DFT results

When Ta2O5 (Pmmm) is measured, the volume is 12.73 Å³/atom (diffraction).
Task: estimate the BLYP result for Ta2O5 (Cmmm).
Answer: atomic volume 14.4 Å^3/atom